chalcopyrite silver indium telluride by r2SCAN (remark: without LO-TO splitting) -> maximum zone-center phonon frequency (no LO-TO splitting) 164 cm-1 [measured: highest zone-centre phonon = 168 cm⁻¹ (far-infrared reflectivity)]
Co3Ti2Si4 (P-3m1) by MACE-MPA-0 (machine-learned potential) (remark: without LO-TO splitting) -> maximum zone-center phonon frequency (no LO-TO splitting) 360 cm-1
Al₂GaInS₆ (R3) by MACE-MPA-0+D3(BJ) (machine-learned potential) (remark: without LO-TO splitting) -> maximum zone-center phonon frequency (no LO-TO splitting) 370 cm-1
Ge4Sn (I-4m2) by LDA (remark: without LO-TO splitting) -> maximum zone-center phonon frequency (no LO-TO splitting) 278 cm-1